Formula, Space group, System, measured, Method, Theoretical band gap [eV]
ordered Cd0.25Zn0.75Te, "P3m1, No. 156", -, -, HSE06@PBE, 1.5
In2GaAlSe6, R3, +1% uniaxial strain along [0001], -, PBEsol, 0.0
TiWC, "P3m1, No. 156", -, -, RPBE, 0.0
Al2O3, Pnnm, at 8 GPa, "Al2O3 (α, R-3c) at ambient pressure: band gap = 8.7 eV (single crystal)", GW (G0W0 from PBEsol), 6.3
Cu2NiSe3, "P-6m2, No. 187", -, -, PBE, 0.0
MgZnSnO4, Imma, at 1.5 GPa, -, HSE06@PBE, 3.4
Ge3N2P2, "Pm, No. 6", (001) in-plane biaxial strain of -2%, -, PBE, 0.0
B7N4P3, "R3m, No. 160", -, -, PBE, 0.0
MnPS3, "C2/m, No. 12", (001) in-plane biaxial strain of +2.4%, "unstrained MnPS3 (C2/m): optical gap = 2.94 eV (with localised transitions between d levels at lower energies, at 5 K)", HSE06, 2.8
ordered MoS0.5Se1.5, "P3m1, No. 156", (0001) in-plane biaxial strain of +1%, -, PBEsol, 0.6
YSn3, "Fm-3m, No. 225", at a pressure of 1 GPa, -, PBEsol, 0.0
ordered Ga0.625Al0.375Se0.75S0.25, "P3m1, No. 156", "+2% (0001) biaxial strain, out-of-plane dimension fixed", -, HSE06@PBE, 1.4
ZrNCl, -, "nanosheet, strained +1.2% along both in-plane axes", -, WC, 1.6
GeSi5C5Sn, Pm, +2% biaxial strain in the (001) plane, -, PBE+D3(BJ), 0.0
SnS2, -, nanosheet, -, PBEsol, 1.5
AlNbO4, "P-4m2, No. 115", lattice fixed to that of GaNbO4, -, HSE06, 3.6